- ScAlO3 (scandium orthoaluminate) (#161): DFT-PBE V/N 10.0 Å3/atom [experiment: ScAlO3 (Pnma): volume = 9.30 Å³/atom (diffraction)]
- Sr2NbRuO6 (#127): DFT-PBE magnetic moment per atom 0.11 μB/atom
- MgCdSSe (Pmm2), -3% biaxial strain in the (001) plane, other dimensions held: DFT-PBEsol (remark: without LO-TO splitting) highest optical phonon frequency at Γ 370 cm^-1
- MoReS4 (#187): rev-vdW-DF2 magnetic moment per atom 0.07 μB/atom
- Tl6NI3 (#225): PET-MAD-S 1.6 (machine-learned potential) V/N 41.6 Å3/atom
- MgZn2O3 (P3m1), P3m1 order with 17% unlike pairs: DFT-PBE (remark: doubtful: it includes the strain energy of another functional's geometry) energy relative to the P3m1 ordering with 33% unlike pairs 2.625 meV atom⁻¹
- InN (F-43m), -4.5% biaxial strain in the (001) plane: DFT-PBE energy relative to the unstrained structure 30.16 meV atom⁻¹, direction-averaged in-plane stress σip (positive for tension) -6.938 GPa
- half-Heusler TiPtGe, ε_biax = +1.6% in the (001) plane, all other strains zero: WC (remark: doubtful) electron band mass 0.54 m_0
- Sb3B5As8 (#6): PET-MAD-S 1.6 (machine-learned potential) lowest zone-center optical phonon frequency (negative if imaginary) 45.61 cm^-1
- Ir2Ni2SiGe3 (Pm), +2% biaxial strain in the (001) plane: PET-OMAD-S (machine-learned potential) V/N 14.1 Å3/atom
- GeSSe (P-3m1), +1.5% biaxial strain in the (0001) plane: PBE+D3(BJ) lattice parameter a 3.550 Å, c-axis lattice parameter 11.54 Å, theoretical density 4.844 g/cc, average nearest-neighbour interatomic distance 2.508 Å, distance from selenium to the closest atom in its first coordination shell 2.555 Å, distance from selenium to the furthest atom in its first coordination sphere 2.555 Å [experiment: unstrained GeSSe (α): density = 4 g/cm³]
- Al2B2N3P (#25): rev-vdW-DF2 (remark: without LO-TO splitting) highest optical phonon frequency at Γ 1401 cm^-1
- W2Mo2S3Se5 (#6), biaxially strained by -1.2% in the (001) plane: GFN1-xTB (tight binding) directionally averaged hole effective mass (harmonic mean) 1.146 m_0, energy relative to the unstrained structure 3.254 meV atom⁻¹, direction-averaged in-plane stress σip (positive for tension) -2.370 GPa
- wurtzite beryllium monoxide, ε_biax = +1% in the (0001) plane, all other strains zero: DFT-PBEsol lowest zone-center optical phonon frequency (negative if imaginary) 325.0 cm^-1, average ε∞ 3.129 [experiment: unstrained BeO (P63mc): electronic permittivity = 3 (optical dielectric constant)]
- A15 Nb3Si (#223), at a pressure of 2 GPa: PET-OMAD-S (machine-learned potential) V/N 16.0 Å3/atom [experiment: Nb3Si (Pm-3m) at ambient pressure: volume = 18.79 Å³/atom (diffraction)]
- SnSSe (#156): PBE+D3(BJ) N(E) within ~0.4 eV of EF 0.396 states/eV per atom